Computed values

We ran r²SCAN on orthorhombic WSbO4 (Pnc2, no. 30) and found that its density of states within about 0.4 eV of the Fermi level is 0.290 states/eV per atom and its highest zone-centre vibration of the computed cell is 981.7 cm⁻¹.
When cubic Mg2Sc6NO (Fm-3m, no. 225) is calculated with WC, the formation energy is -1.1 eV/atom.
When Nb4GeSiN2 (P-6m2) is calculated with HSE, the density of states within about 0.2 eV of the Fermi level is 0.393 states/eV per atom.
We ran HSE on tetragonal Sr2Mg2SiGe (P4mm, no. 99) and found that its formation energy is -0.5 eV/atom.
We ran HSE on SrCu2SiS4 (I-42m) (+2.4% biaxial strain in the (001) plane) and found that its computed smallest direct gap is 2.379 eV, its energy relative to the unstrained cell is 5.228 meV/atom and its mean in-plane stress, positive in tension is 1.832 GPa. Measurements on unstrained SrCu2SiS4 (P31) find a smallest direct gap of 3.4 eV (powder, diffuse reflectance).
When cubic Pt2CuAl intermetallic (Fm-3m, no. 225) is calculated with optPBE-vdW, the computed band gap is 0.0 eV.
We ran GGA-PBEsol on monoclinic K2NaRhI4Br2 (C2/m, no. 12) and found that its volume is 37 Å³/atom.
We ran vdW-DF2 on rhombohedral nickel platinum oxide (NiPtO3) (R-3, no. 148) and found that its largest spin moment on one atom is 1.467 μB.
When orthorhombic Rb2PdF2Br2 (Pmm2, no. 25) is calculated with HSE, the computed band gap is 2.6 eV.
We ran MS-B86bl on orthorhombic lanthanum scandium germanide (LaScGe2) (Amm2, no. 38) and found that its density of states within about 0.2 eV of the Fermi level is 0.726 states/eV per atom and its mean Fermi velocity is 3.057 10⁵ m/s.
When rhombohedral calcium magnesium bismuth bromide (CaMgBiBr) (R-3m, no. 166) (at the lattice parameters of CaMgBiI) is calculated with r2SCAN+D3(BJ) (remark: without LO-TO splitting), the highest zone-center phonon frequency is 247 cm-1.
We ran r²SCAN on cubic WMnFeAl intermetallic (F-43m, no. 216) and found that its formation energy is -0.1 eV/atom.
When tetragonal PdCo8 intermetallic (I4/mmm, no. 139) (biaxial ε∥ = +2%, (001) plane) is calculated with GGA-PBEsol, the volume is 11 Å³/atom.
We ran r2SCAN-L on Ca2Pt2Ga (C2/m) and found that its density of states within about 0.4 eV of the Fermi level is 0.431 states/eV per atom.
When Ti2CuGe (P4/mmm) (-1% biaxial strain in the (001) plane) is calculated with r²SCAN, the lowest optical phonon at the zone centre (negative if imaginary) is 126.6 cm⁻¹.
When tetragonal cadmium mercury sulfide (CdHgS2) (I-42d, no. 122) (biaxial ε∥ = +0.5%, (100) plane) is calculated with RS-DDH, the computed band gap is 1.1 eV.
When tetragonal calcium titanium vanadium oxide (CaTiV2O8) (I-4m2, no. 119) is calculated with PET-MAD-S 1.6 (machine-learned potential), the shear modulus (Hill average) is 48.24 GPa, the Young's modulus (Hill average) is 129.8 GPa, the elastic constant C11 is 243.3 GPa, the elastic constant C12 is 61.24 GPa, the elastic constant C13 is 85.77 GPa and the elastic constant C33 is 334.2 GPa.
When NaMg2AlS4 (I-42m) (+2.4% biaxial strain in the (100) plane, other dimensions held) is calculated with GGA-PBEsol, the static dielectric constant is 7.
We ran PBEsol+DMFT on alpha-V2O5 (Pmmn, no. 59) ([010] axis strained uniaxially by +1.5%) and found that its largest lasting moment of a d shell in the paramagnet is 0.059 μB and its largest instantaneous moment of a d shell is 1.462 μB.
We ran HSE06+BSE on orthorhombic strontium molybdenum oxide (SrMoO4) (Cmcm, no. 63) and found that its binding energy of the lowest direct exciton is 2.101 eV, its energy of the lowest bright exciton is 3.734 eV and its refractive index at 589 nm with excitons is 1.891. Measurements on SrMoO4 (I41/a) find a refractive index of 1.91 (at 589 nm).
When tetragonal MnPt8 intermetallic (I4/mmm, no. 139) is calculated with r2SCAN+rVV10, the volume is 15 Å³/atom.
We ran HSE on monoclinic Y5Ge2O12 (C2/m, no. 12) and found that its volume is 13 Å³/atom.
We ran HSE on BaSrCa2Zn2Te6 (Amm2) and found that its computed band gap is 2.2 eV.
When rhombohedral TaNTe (R-3m, no. 166) is calculated with rev-vdW-DF2, the volume is 19 Å³/atom.